Computed values

When InAl2N3 [Cmc21] is calculated with GGA-PBEsol (remark: without LO-TO splitting), the top zone-centre optical mode is 714 cm⁻¹.
When V3O4 [I4/mmm] (on the lattice of Ti3O4) is calculated with r²SCAN (remark: doubtful: the cells may be in different spin or electronic states, so their differences needn't come from the stated change), the N(E) within ~0.2 eV of E_F is 0.962 states/eV per atom, the spin polarization P close to the Fermi level is 87.27 % and the largest local spin magnetic moment μ_spin is 1.891 Bohr magnetons.
We ran PBEsol+U on MgZnO2 [R-3m] and found that its calculated direct gap E_g,dir is 2.887 eV. When MgZnO2 (alloy, P63mc) is measured, the band gap is 4.5 eV (film).
When ZrFe2Ga [Fm-3m] is calculated with GGA-PBEsol (remark: without LO-TO splitting), the top zone-centre optical mode is 254 cm⁻¹.
When Pb2GeSn [Pmm2] is calculated with r²SCAN, the N(E) within ~0.2 eV of E_F is 0.226 states/eV per atom.
When Sn3SSe5 [P3m1] is calculated with r2SCAN+D3(BJ), the calculated band-gap energy is 0.94 eV. Experiment gives Sn3SSe5 (alloy, P-3m1) an optical gap of 1.41 eV (300 K, piezoreflectance).
When AsOF [Pna21] is calculated with r2SCAN+D3(BJ), the maximum distance from O to its first-shell neighbors is 1.803 Å.
We ran rVV10 on Sc6YBiO12 [R-3] (remark: doubtful: it includes the strain energy of another functional's geometry) and found that its ΔE_f is -3.34 eV atom⁻¹.
We ran DD-RSH-CAM on CsRbCaBrI3 [Imm2] (cell parameters taken from CsRbCaClI3) and found that its calculated direct gap E_g,dir is 6.454 eV.
When Ba2MgAlBO6 [R3m] is calculated with r²SCAN, the volume per atom is 13.4 A^3/atom.
When CdGe3I8 [R-3m] is calculated with rVV10, the C33 is 28.01 GPa, the C44 is 6.58 GPa, the maximum zone-centre phonon frequency ω_max of the modelled cell is 160.2 cm⁻¹, the energy relative to the composition-weighted average of GeI2 and CdI2 in their R-3m forms is 2.859 meV atom⁻¹ and the isotropic Poisson ratio (VRH) is 0.295.
We ran r²SCAN on In2Al2NP3 [P3m1] and found that its ΔE_f is -0.39 eV atom⁻¹.